DFT results

B1 hafnium nitride / vdW-DF2 / lattice constant a: 4.632 Å [experiment: a = 4.54 Å (rock-salt)]
ilmenite NaBiO3 (R-3) / revPBE / volume: 15.7 Å³ per atom [experiment: volume = 14.30 Å³/atom (diffraction)]
chalcopyrite silver gallium selenide / GGA-PBE / bulk modulus: 50 GPa [experiment: bulk modulus = 65 GPa (chalcopyrite)]
antifluorite sodium telluride, r2SCAN+rVV10 optimized structure / AFQMC / cohesive energy: 2.67 eV per atom [experiment: cohesive energy = 2.52 eV per atom (heats of formation)]
cubic Ba6Ge25 (P4132, No. 213) / revPBE+D3 / longitudinal speed of sound: 3.65 km/s / transverse speed of sound: 2.07 km/s / Debye temperature: 236 K [experiment: Debye temperature = 255 K (clathrate type-IX)]
monoclinic LaSbS2Br2 (P21/c, No. 14) / vdW-DF2 / energy of formation: -1.44 eV per atom
half-Heusler HfCoSb / rVV10 / lattice constant a: 6.110 Å [experiment: a = 6.038 Å]
skutterudite CeRu4P12 / vdW-DF-cx / volume: 15.3 Å³ per atom
orthorhombic bismuth tungstate (Pca21, No. 29) / HSE / volume: 14.1 Å³ per atom [experiment: volume = 13.55 Å³/atom (diffraction)]
Cs2Sb (Pnma) / HSEsol / energy of formation: -0.51 eV per atom
tetragonal thallium indium diselenide / r²SCAN / cohesive energy: 3.06 eV per atom
alpha-BiB3O6 (C2) / r2SCAN+D3 / elastic constant C33: 138 GPa / elastic constant C44: 19.2 GPa / elastic constant C66: 76.5 GPa